NaSrRhF6 [P312, #149], neutral Cu interstitial, simulation box of 27 atoms; DD-r2SCANH; theoretical largest spacing between adjacent energy levels near the Fermi level: 6.388 eV; theoretical HOMO-LUMO energy gap ΔE$_{HL}$: 6.388 eV; cell spin magnetic moment: 1 Bohr magnetons; largest atomic spin magnetic moment: 0.589 Bohr magnetons
Li$_4$NpO$_5$ [I4/m, #87], neutral H at an interstitial site, 30-atom host supercell; HISS (remark: doubtful); theoretical largest spacing between adjacent energy levels near the Fermi level: 3.561 eV
monoclinic BaCO$_3$, neutral O vacancy (site 1 of 2), 40-atom host supercell; PBE0; theoretical largest spacing between adjacent energy levels near the Fermi level: 5.180 eV; theoretical HOMO-LUMO energy gap ΔE$_{HL}$: 5.180 eV
Ga$_3$AlPAs$_3$ [Pmm2, #25]; DFT (LDA); theoretical largest spacing between adjacent energy levels near the Fermi level: 0.841 eV; theoretical HOMO-LUMO energy gap ΔE$_{HL}$: 0.841 eV
Mg2Zn5STe6 [R3m], neutral Mg vacancy (next to 1 S and 3 Te), 42-atom cell; DFT (PBEsol); theoretical largest spacing between adjacent energy levels near the Fermi level: 0.621 eV; theoretical HOMO-LUMO energy gap ΔE$_{HL}$: 0.000 eV
MgY$_2$ZrO$_6$ [P2$_1$/c, #14]; DD-RSH-CAM; theoretical largest spacing between adjacent energy levels near the Fermi level: 7.600 eV; theoretical HOMO-LUMO energy gap ΔE$_{HL}$: 7.600 eV
ordered Hg$_{0.4}$Zn$_{0.6}$Se [Cm, #8]; hybrid DFT (HSE06); theoretical largest spacing between adjacent energy levels near the Fermi level: 1.099 eV; theoretical HOMO-LUMO energy gap ΔE$_{HL}$: 1.099 eV
chalcopyrite CdGeP$_2$, Pt replacing Cd, 1 out of 10; hybrid DFT (HSE06); theoretical largest spacing between adjacent energy levels near the Fermi level: 0.953 eV; theoretical HOMO-LUMO energy gap ΔE$_{HL}$: 0.953 eV; vs expt.: undoped CdGeP2 (I-42d): band gap = 1.8 eV
MgCd$_6$ZnSe$_8$ [I$\bar{4}$m2, #119], neutral O at an interstitial site, 32-atom host supercell; revM11; theoretical largest spacing between adjacent energy levels near the Fermi level: 6.151 eV; theoretical HOMO-LUMO energy gap ΔE$_{HL}$: 6.151 eV
Cu$_2$ZnI$_4$ [P$\bar{4}$2m, #111], Ga replacing Zn, 1 out of 4; hybrid DFT (HSE06); theoretical largest spacing between adjacent energy levels near the Fermi level: 1.297 eV; theoretical HOMO-LUMO energy gap ΔE$_{HL}$: 0.614 eV; cell spin magnetic moment: 1 Bohr magnetons; largest atomic spin magnetic moment: 0.276 Bohr magnetons; vs expt.: Cu2ZnI4 (I-42m): band gap = 3.1 eV (film, optical absorption)
PtBr2I2 [P-1], neutral Br vacancy (site 2 of 2), 30-atom cell; HSE06+D3(BJ); theoretical largest spacing between adjacent energy levels near the Fermi level: 1.276 eV; theoretical HOMO-LUMO energy gap ΔE$_{HL}$: 1.276 eV; cell spin magnetic moment: 1 Bohr magnetons; largest atomic spin magnetic moment: 0.388 Bohr magnetons
tetragonal PbTiO$_3$, Ge replacing Pb, 1 out of 8; DSH; theoretical largest spacing between adjacent energy levels near the Fermi level: 3.531 eV; theoretical HOMO-LUMO energy gap ΔE$_{HL}$: 3.531 eV
Ge3N4 [I41/amd]; DFT (PBEsol); theoretical largest spacing between adjacent energy levels near the Fermi level: 2.115 eV; theoretical HOMO-LUMO energy gap ΔE$_{HL}$: 2.115 eV
InAl4P5 [Cm], Se substituting for P (site 2 of 5), 10% Se; mBEEF; theoretical largest spacing between adjacent energy levels near the Fermi level: 2.072 eV; theoretical HOMO-LUMO energy gap ΔE$_{HL}$: 0.000 eV
CuAu-ordered CuInS$_2$ [P$\bar{4}$m2, #115], Pt replacing In, 1 out of 8; hybrid DFT (HSE06) (remark: doubtful: the moment doesn't fit the electron count, so bands are partly filled on this k-mesh); theoretical largest spacing between adjacent energy levels near the Fermi level: 0.352 eV; theoretical HOMO-LUMO energy gap ΔE$_{HL}$: 0.000 eV; cell spin magnetic moment: 1.247 Bohr magnetons; largest atomic spin magnetic moment: 0.681 Bohr magnetons; vs expt.: undoped CuInS2 (chalcopyrite, I-42d): band gap = 1.54 eV (298 K)
MgBeSn2P4 [I-4]; hybrid DFT (HSE06); theoretical largest spacing between adjacent energy levels near the Fermi level: 1.928 eV; theoretical HOMO-LUMO energy gap ΔE$_{HL}$: 1.928 eV
Cu$_2$GaAlTe$_4$ [I$\bar{4}$2m, #121], Mn replacing Cu, 1 out of 8; r2SCAN+rVV10 (remark: doubtful: the moment doesn't fit the electron count, so bands are partly filled on this k-mesh); theoretical largest spacing between adjacent energy levels near the Fermi level: 0.427 eV; theoretical HOMO-LUMO energy gap ΔE$_{HL}$: 0.000 eV; vs expt.: Cu2GaAlTe4 (alloy, I-42d): band gap = 1.42 eV (nanostructure)
CaO4Cl2, neutral O vacancy in a sheet, 28-atom cell; DFT (PBEsol); theoretical largest spacing between adjacent energy levels near the Fermi level: 2.688 eV; theoretical HOMO-LUMO energy gap ΔE$_{HL}$: 2.688 eV
K5HBr4 [I4/mmm], Rb substituting for K (next to 6 Br), 1 in 15; LAK; theoretical largest spacing between adjacent energy levels near the Fermi level: 3.619 eV; theoretical HOMO-LUMO energy gap ΔE$_{HL}$: 3.619 eV
KHClI [Pm, #6], neutral O at an interstitial site, 32-atom host supercell; hybrid DFT (HSE06); theoretical largest spacing between adjacent energy levels near the Fermi level: 4.271 eV; theoretical HOMO-LUMO energy gap ΔE$_{HL}$: 4.271 eV
ordered CdS$_{0.75}$Te$_{0.25}$ [P$\bar{4}$m2, #115]; hybrid DFT (HSE06); theoretical largest spacing between adjacent energy levels near the Fermi level: 1.380 eV; theoretical HOMO-LUMO energy gap ΔE$_{HL}$: 1.380 eV
In5Al3N8 [Pm], O substituting for N (site 1 of 6), 1 in 16; hybrid DFT (HSE06); theoretical largest spacing between adjacent energy levels near the Fermi level: 1.724 eV; theoretical HOMO-LUMO energy gap ΔE$_{HL}$: 0.000 eV
Rb2Li2ThO4 [C2/m], F substituting for O (4-fold site), 1 in 16; hybrid DFT (HSE06); theoretical largest spacing between adjacent energy levels near the Fermi level: 4.264 eV; theoretical HOMO-LUMO energy gap ΔE$_{HL}$: 0.000 eV
Sn$_6$SiO$_8$ [F$\bar{4}$3m, #216]; hybrid DFT (HSE06); theoretical largest spacing between adjacent energy levels near the Fermi level: 2.250 eV; theoretical HOMO-LUMO energy gap ΔE$_{HL}$: 2.250 eV
KNbO3 [P4mm], Mo substituting for Nb, 1 in 6; hybrid DFT (HSE06); theoretical largest spacing between adjacent energy levels near the Fermi level: 2.467 eV; theoretical HOMO-LUMO energy gap ΔE$_{HL}$: 0.000 eV
AlPS4 [C2/m]; HISS; theoretical largest spacing between adjacent energy levels near the Fermi level: 3.531 eV; theoretical HOMO-LUMO energy gap ΔE$_{HL}$: 3.531 eV
Zn$_6$S$_5$Se [C2, #5], neutral S vacancy (site 3 of 3), 36-atom host supercell; hybrid DFT (HSE06); theoretical largest spacing between adjacent energy levels near the Fermi level: 2.774 eV; theoretical HOMO-LUMO energy gap ΔE$_{HL}$: 2.774 eV
Sr$_3$Al$_2$As$_4$ [C2/c, #15], Ga replacing Al, 1 out of 8; HSEsol; theoretical largest spacing between adjacent energy levels near the Fermi level: 1.716 eV; theoretical HOMO-LUMO energy gap ΔE$_{HL}$: 1.716 eV
In3Ga2Al3P8 [Pm], Tl substituting for In (site 2 of 3), 8.33% Tl; DFT (LDA); theoretical largest spacing between adjacent energy levels near the Fermi level: 1.050 eV; theoretical HOMO-LUMO energy gap ΔE$_{HL}$: 1.050 eV
Ag$_2$HPO$_4$ [P3$_1$12, #151]; hybrid DFT (HSE06); theoretical largest spacing between adjacent energy levels near the Fermi level: 2.928 eV; theoretical HOMO-LUMO energy gap ΔE$_{HL}$: 2.928 eV
SrHgO$_2$ [R$\bar{3}$m, #166], Ag replacing Hg, 1 out of 7; hybrid DFT (HSE06); theoretical largest spacing between adjacent energy levels near the Fermi level: 2.496 eV; theoretical HOMO-LUMO energy gap ΔE$_{HL}$: 1.361 eV; cell spin magnetic moment: 1 Bohr magnetons; largest atomic spin magnetic moment: 0.339 Bohr magnetons
Sr$_2$PtNiO$_6$ [R$\bar{3}$, #148]; PBE0 (remark: doubtful); theoretical largest spacing between adjacent energy levels near the Fermi level: 1.495 eV; theoretical HOMO-LUMO energy gap ΔE$_{HL}$: 1.495 eV